Simulation summary

compound; symmetry; case; measured; method; remark; result
GaAlSb2; P-4m2; at 4 GPa; -; MACE-MPA-0 (machine-learned potential); -; volume 28.0 Å³/atom
Ga₃PAs₂; Cm; -1% uniaxial strain along [010]; -; MACE-MPA-0 (machine-learned potential); -; "energy relative to the unstrained cell 0.748 meV/atom; uniaxial stress, positive in tension -1.059 GPa"
CdHgSe2; P-4m2; -; -; PET-OMAD-S (machine-learned potential); -; energy of formation -0.38 eV/atom
DyNi5Al; Pnma; -; -; PBE; -; energy of formation -0.45 eV/atom
Ga₃AlP₄; Cm; -1% biaxial strain in the (010) plane; -; r2SCAN; -; theoretical band gap 1.75 eV
Ga4Se3S; P3m1; -; -; PBE+D3(BJ); -; theoretical smallest direct gap 0.914 eV
Al₂WMo; C2/m; -2% biaxial strain in the (001) plane; -; PBEsol; -; "density of states within about 0.2 eV of the Fermi level 0.532 states/eV per atom; mean Fermi velocity 6.674 10⁵ m/s; energy relative to the unstrained cell 16.28 meV/atom; mean in-plane stress, positive in tension -8.602 GPa"
HgSnSe₃; P3m1; +3.6% uniaxial strain along [11-20], other dimensions held; -; PBE+D3(BJ); -; theoretical band gap 0.00 eV
TaTiN2; P-6; -; -; PET-OMat-S (machine-learned potential); -; bulk modulus 257 GPa
VNbC₂; P-6m2; -1% biaxial strain in the (0001) plane; -; PBEsol; -; lowest optical phonon at the zone centre (negative if imaginary) 209.8 cm⁻¹
CoFe; P-6m2; -; CoFe (Pm-3m): volume 11.66 Å³/atom (diffraction); PBEsol; -; volume 9.8 Å³/atom
Mg₂CuZnO₄; P4mm; -; -; PBE; -; "density of states within about 0.2 eV of the Fermi level 0.205 states/eV per atom; spin polarisation near the Fermi level -47.22 %; largest spin moment on one atom 0.477 μB"
Y₂Sc₃InN₆; C2/m; -; -; r2SCAN; -; lowest optical phonon at the zone centre (negative if imaginary) 120.2 cm⁻¹
ErNi₂B₂C; I4/mmm; -; a = 3.5, c = 10.5 Å (tetragonal, single crystal, 11B-enriched, approximate); PBEsol; -; "density 8.422 g/cm³; mean distance to the nearest neighbour 1.840 Å; lattice constant a 3.489 Å; lattice constant c 10.31 Å; mean distance from the Er site to its 4 nearest neighbours 2.467 Å"
beta-NaS; P63/mmc; +3% biaxial strain in the (0001) plane; -; HSE06@PBE; -; theoretical band gap 2.42 eV
Ti3Co2Ni2Si5; Pmm2; -; -; MACE-MPA-0 (machine-learned potential); -; energy of formation -0.52 eV/atom
CdSn₂Se₂Te; C2; C2 order with 50% unlike pairs; -; LDA (VWN); doubtful: it includes the strain energy of another functional's geometry; energy relative to the Imm2 order -1.201 meV/atom
YScSi2O7; C2; +2% uniaxial strain along [100]; -; PET-MAD-S 1.6 (machine-learned potential); -; "energy relative to the unstrained cell 3.502 meV/atom; uniaxial stress, positive in tension 4.630 GPa"
B2 CdAg; -; -; -; PBE; -; "density of states within about 0.2 eV of the Fermi level 0.252 states/eV per atom; mean Fermi velocity 14.72 10⁵ m/s"
HfNbN₂; P-6m2; at 10 GPa; -; LDA; -; "density of states within about 0.2 eV of the Fermi level 0.322 states/eV per atom; mean Fermi velocity 4.877 10⁵ m/s"
BaAg₂TiSe₄; I222; -1% biaxial strain in the (010) plane; -; PET-MAD-S 1.6 (machine-learned potential); -; volume 27.0 Å³/atom
BiVBr6; -; sheet, +3% uniaxial strain along a shortest lattice vector; -; HSE06; -; largest spin moment on one atom 1.925 μB
manganese(II) telluride (MnTe); P6₃/mmc; +3.6% biaxial strain in the (0001) plane; unstrained MnTe (Fm-3m): volume 26.73 Å³/atom (diffraction); PBEsol; -; volume 23.0 Å³/atom
NbWSe2Te2; P3m1; +3% biaxial strain in the (0001) plane, other dimensions held; -; rev-vdW-DF2; -; "mean distance to the nearest neighbour 2.666 Å; shortest distance from W to its first shell of neighbours 2.599 Å; longest distance from W to its first shell of neighbours 2.758 Å"